MnRhCoGe (F-43m), +2% uniaxial strain parallel to [111]
functional: GGA-PBEsol
net magnetic moment μ: 1.25 μ_B/atom
expt.: MnRhCoGe (LiMgPdSn-type (Y-type) cubic Heusler, F-43m): saturation moment per atom 1.225 μB (5 K, vibrating sample magnetometry up to 50 kOe)

Pu3Sn (P4mm)
functional: GGA-PBEsol
net magnetic moment μ: 0.00 μ_B/atom